According to SevenNet-l3i5 (machine-learned potential), Sn₂CoTaO₆ (space group Fm-3m, #225) has a volume of 12.6 Å³ per atom. According to PET-OMat-S (machine-learned potential), Co3Pd4Ni3 (space group Cm) has a bulk modulus K of 174 GPa. According to DFT-PBE, Ge$_2$Sb$_2$Se$_5$ (space group Cm, monoclinic) has a volumetric mass density of 5.353 g/cm3, a mean nearest-neighbor separation of 2.657 Å, an a-axis lattice constant of 12.89 Å, a length of lattice vector b of 5.737 Å, a c of 9.069 Å and an interaxial angle β in the conventional cell of 133.5 °. At the SevenNet-l3i5+D3(BJ) (machine-learned potential) level, ordered Hf$_{0.25}$Zr$_{0.75}$O$_2$ (space group Immm, orthorhombic) shows a bulk modulus K of 206 GPa. According to DFT-PBE, GeSi$_2$N$_4$ (space group P2$_1$/m, monoclinic) (uniaxial strain ∥ [001]: +1%) has a volume of 11.3 Å³ per atom. At the PBE+D3(BJ) level, CuPt-ordered GaAlAs2 (space group R3m) shows a volume of 22.9 Å³ per atom. At the PBE+U level, Ba2EuGe2 (space group P43212) shows a maximum spin magnetic moment on a single atom of 6.770 μ_B. According to bond-order (force field), ZnTe (space group F-43m) (+1.6% uniaxial strain along [001]) has a volume of 27.5 Å³ per atom. Measurements on unstrained ZnTe (F-43m) find a volume of 28.08 Å³/atom (diffraction). According to DFT-PBE, HfZrTi$_2$O$_8$ (space group C2/m, monoclinic) (uniaxial strain ∥ [001]: -1.5%) has a volume of 11.7 Å³ per atom. According to DFT (r2SCAN), strontium tin oxide (SrSnO$_3$) (space group Pm$\bar{3}$m, cubic) (under 20 GPa pressure) (remark: doubtful) has a m$_h$* (harmonic average over directions) of 0.962 mₑ. According to PET-OMat-S+D3(BJ) (machine-learned potential), sodium thioantimonate(III) (Na$_3$SbS$_3$) (space group R3c, rhombohedral) (remark: without LO-TO splitting) has an ω$_{max}$(Γ) of 328 1/cm. Experimentally, Na3SbS3 (P213) has a highest zone-centre phonon of 334 cm⁻¹ (powder, FT-Raman). At the DFT-PBE level, Cd$_4$GeSiO$_8$ (space group I$\bar{4}$, tetragonal) shows a volumetric mass density of 5.478 g/cm3, a mean nearest-neighbor separation of 1.862 Å, an a-axis lattice constant of 7.707 Å, a c of 6.924 Å and a Cd-site bond length averaged over the 4 nearest neighbours of 2.224 Å.